Task: estimate the r²SCAN+rVV10 result for C16H18Cl2N2OZn (P-1).
Answer: average volume per atom 10 Å³/atom
As measured, C16H18Cl2N2OZn (P-1) has a volume of 11.18 Å³/atom (293 K, diffraction).

Q: What does r²SCAN+U+rVV10 give for NaHgCrCl6 (sodium mercury chromium chloride) (P-31c)?
A: The magnetic moment per atom is 0.0 μB per atom.

Q: What does r²SCAN give for GeIrO6Pd (P-31c)?
A: The electronic DOS at the Fermi energy is 0.29 per eV per atom.

Task: estimate the HSE result for Tm(SeO3)F (P21/c) (remark: 4f levels left out).
Answer: theoretical minimum direct band gap 6.05 eV

Task: estimate the r²SCAN result for intermetallic CaLaGa2 (P4/mmm).
Answer: Ca-site Vzz 0.03 ×10²¹ V/m², La-site Vzz -2.15 ×10²¹ V/m², asymmetry parameter η of the La EFG tensor 0.00, unsigned quadrupole coupling constant (QCC) of La 10.7 MHz, highest La NQR frequency 2.30 MHz and Ga-site Vzz -0.32 ×10²¹ V/m²

Task: estimate the r²SCAN result for K3PtF7 (potassium platinum fluoride) (P4/mbm).
Answer: formation energy from the elements -2.5 eV/atom

Q: What does r²SCAN+U give for Na3Ni2PtO6 (sodium nickel platinum oxide) (C2/m)?
A: The NN Pt–O separation is 2.01 Å, the NN Ni–O separation is 2.07 Å and the NN Na–O separation is 2.33 Å.

Q: What does HSE give for Al3BC3 (P63cm)?
A: The theoretical VBM–CBM gap is 2.6 eV.

Q: What does r²SCAN give for La2CuPtO6 (lanthanum copper platinum oxide) (P21/c)?
A: The hole effective mass along b is 1.7 m_0 and the effective hole mass parallel to a is 1.8 m_0.

Q: What does r²SCAN+rVV10 give for Sr2CuAgSb2 (P-6m2)?
A: The Sr-site Vzz is -0.30 ×10²¹ V/m², the asymmetry parameter η of the Sr EFG tensor is 0.00, the unsigned quadrupole coupling constant (QCC) of Sr is 2.21 MHz, the highest Sr NQR frequency is 0.369 MHz, the Cu-site Vzz is 6.48 ×10²¹ V/m² and the asymmetry parameter η of the Cu EFG tensor is 0.00.

Task: estimate the r²SCAN result for the 197Au Mössbauer spectrum of intermetallic TaCu4Au (F-43m).
Answer: electric quadrupole splitting at the gold nucleus 0.00 mm/s

Task: estimate the r²SCAN result for YAu6In2 (C2/m).
Answer: optical dielectric constant (real part, 633 nm) -16 and imaginary permittivity ε″ at 633 nm 21